Computed values

BaNi2(PO4)2 in R-3, transition: Néel; r²SCAN+U fit to orders; Curie-Weiss temperature from energy mapping: -22 K; magnon band width W$_{mag}$ (fit to spin configurations): 6 meV; spin-wave velocity (total-energy mapping): 3.4 km s⁻¹
RbBa$_4$Sb$_3$O in I4/mcm, #140; r²SCAN+rVV10; bulk modulus B$_0$: 28 GPa
manganese diboride in Pbam, #55; r2SCAN; volume: 8 Å^3/atom [observed: MnB2 (P6/mmm): volume 7.93 Å³/atom (diffraction)]
rhenium(IV) oxide in P2$_1$/c, #14, non-spin-polarized; r2SCAN; formation energy per atom: -1.6 eV atom⁻¹ [observed: ReO2 (phase not stated): formation enthalpy -423 kJ/mol (298 K)]
Th$_2$PaO$_6$ in P$\bar{3}$m1, #164; HSE06; volume: 14 Å^3/atom
ZrCo$_4$Cu in F$\bar{4}$3m, #216; r2SCAN; volume: 13 Å^3/atom
AgI$_2$ in P$\bar{3}$m1, #164; r²SCAN+rVV10; formation energy per atom: -0.1 eV atom⁻¹
calcium wolframate in P2/c, #13; r2SCAN; net magnetization: 0.0 μB/atom
Fe$_2$CoSi in P4/nmm, #129; r2SCAN; net magnetization: 1.4 μB/atom [observed: Fe2CoSi (inverse Heusler Xa (Hg2CuTi type), F-43m): saturation moment per atom 1.248 μB]
K$_2$CuNbS$_4$ in Fddd, #70; r²SCANh; volume: 26 Å^3/atom [observed: volume 26.50 Å³/atom (diffraction)]
Mg$_4$Se$_3$ in P$\bar{4}$3m, #215; HSE06; theoretical VBM–CBM gap: 1.0 eV
iron orthovanadate in F$\bar{4}$3m, #216; PBE; maximum magnetic moment on an individual atom: 3.43 μB; J$_s$: 0.00 T; energy of the lowest non-ferromagnetic order relative to the ferromagnetic state: -66.3 meV per magnetic atom [observed: FeVO4 (P-1): ordered moment 4.51 μB (for Fe, the largest of three sites, along the ellipse's major axis, at 2 K, by neutron diffraction)]
lanthanum(III) fluoride in Pmmn, #59; HSE06; theoretical smallest direct gap: 9.19 eV; calculated density: 5.95 g/cm^3; formation energy ΔE$_{cp}$ relative to the most competing phases: 104 meV/atom [observed: LaF3 (P-3c1): band gap 9.7 eV, density 5.936 g/cm³]
Np$_3$Rh$_3$Ga$_8$ in Imm2, #44, temperature: 1200; PET-OMat; CTE anisotropy Δα (max − min over a, b and c) between 300 K and 1200 K, from MD using a universal MLIP: 24.0 ppm/K
Mg$_3$ScBN$_4$ in Cmcm, #63; r2SCAN; theoretical VBM–CBM gap: 0.8 eV
Rb4Pb2Hf3O7 in P-1; r²SCAN+rVV10; formation energy per atom: -2.5 eV atom⁻¹
La$_2$CoO$_4$ in I4/mmm, #139; PBE+U; calculated density: 6.41 g/cm^3
Na$_2$MnP in P4/nmm, #129; r2SCAN; net magnetization: 0.0 μB/atom
CrVO$_3$ in P2/c, #13; r²SCAN+U; maximum magnetic moment on an individual atom: 2.42 μB; energy of the lowest non-ferromagnetic order relative to the ferromagnetic state: -24 meV per magnetic atom
NaLiBa$_2$F$_6$ in Cmc2$_1$, #36; r2SCAN; calculated density: 3.99 g/cm^3; formation energy ΔE$_{cp}$ relative to the most competing phases: 127 meV/atom; cohesive energy: 4.82 eV atom⁻¹
FeRe2O8 in R-3; r²SCAN+U; theoretical smallest direct gap: 2.06 eV
elpasolite Rb2NaBiF6; r²SCAN+rVV10; volume: 18 Å^3/atom [observed: volume 18.24 Å³/atom (diffraction)]
MgNiMnF$_6$ in C2/m, #12; PBE; calculated density: 3.83 g/cm^3; formation energy ΔE$_{cp}$ relative to the most competing phases: 35 meV/atom; cohesive energy: 4.41 eV atom⁻¹
Ca2HgSb2 in Cmc21; HSE06; theoretical smallest direct gap: 0.73 eV; calculated density: 5.86 g/cm^3; formation energy ΔE$_{cp}$ relative to the most competing phases: -34 meV/atom